Crystal	Symmetry	System	Method	Result	measured
6H-zinc(II) sulfide	-	-	PBE	volume per atom 20.1 Å3/atom	ZnS (16-layer polytype, P63mc): volume 19.78 Å³/atom (diffraction)
ordered Sn0.2Si0.8	Cm, no. 8	+1% isotropic strain within the (010) plane	PBE	lattice parameter a 13.49 angstrom; b-axis lattice constant 4.006 angstrom; lattice parameter c 9.953 angstrom; mass density 3.275 g/cm³; mean nearest-neighbour distance 2.425 angstrom; minimum distance from Sn to its nearest neighbors 2.571 angstrom	-
Al3NiRu	I4mm, no. 107	+1% isotropic strain within the (110) plane	PBE	lattice parameter a 3.092 angstrom; lattice parameter c 14.19 angstrom; mass density 5.895 g/cm³; mean nearest-neighbour distance 2.525 angstrom; minimum distance from Ru to its nearest neighbors 2.520 angstrom; maximum distance from Ru to its first-shell neighbors 3.092 angstrom	-
La2Rb2Sb2O	Imm2, no. 44	-	MACE-MPA-0 (machine-learned potential)	E_form -1.25 eV atom⁻¹	-